First-principles data

formula & space group & system & method & remark & result & experimental value \\
\hline
InAlPSb & Pmmm & - & HSE06 & - & electronic density of states near the Fermi level (within about 0.2 eV) 0.395 states/eV per atom & - \\
HgZn3S2Se2 & Pmm2 & - & HSE12s & - & calculated E_gap 1.76 eV & - \\
Ta2WFe & P4/mmm & spins ferromagnetic & PBEsol & - & cell volume per atom 15.3 Å^3/atom & - \\
WNi3 & P63/mmc & - & PBEsol & - & lowest zone-center optical phonon frequency (negative if imaginary) 99.27 cm⁻¹; optical reflectivity at a wavelength of 589 nm 65.51 %; optical extinction coefficient at a wavelength of 589 nm 4.677; n at 193 nm 1.079; optical extinction coefficient at a wavelength of 193 nm 2.257 & - \\
TiNb15 & Pm-3m & (110)-plane biaxial strain: +2.4% & r2SCAN & - & calculated E_gap 0.00 eV & - \\
AuAlTeSe & P4mm & at 8 GPa & PBEsol & - & electronic density of states near the Fermi level (within about 0.2 eV) 0.223 states/eV per atom & - \\
MgHgPb2As4 & I-4 & (001)-plane biaxial strain: +1% & PBEsol & - & calculated E_gap 0.00 eV & - \\
cobalt metaborate & C2/c & magnetic configuration: parallel & PBEsol+U & - & largest atomic spin magnetic moment 2.690 μB & - \\
Fr2KGaCl6 & Fm-3m & - & PET-MAD-S 1.6 (machine-learned potential) & - & v_L (polycrystal) 3.028 km/s; transverse elastic wave velocity in the polycrystal 1.660 km/s; Debye temperature from elastic constants 175.7 K & - \\
C18H4F4N4S4 & P-1 & at 4.5 GPa & rVV10 & doubtful: the cell isn't fully relaxed & cell volume per atom 10.2 Å^3/atom & C18H4F4N4S4 (P-1) at ambient pressure: volume = 12.15 Å³/atom (93 K, diffraction) \\
TiAl3-type VPd3 & - & - & PBEsol & - & lattice parameter a 3.814 Å; c-axis length 7.703 Å; calculated density 10.97 g/cm^3; mean nearest-neighbour (NN) spacing 2.697 Å & a = 3.847, c = 7.753 Å (D022) \\
NbWMoSe6 & P3m1 & - & vdW-DF3-opt1 & - & cell volume per atom 20.6 Å^3/atom & - \\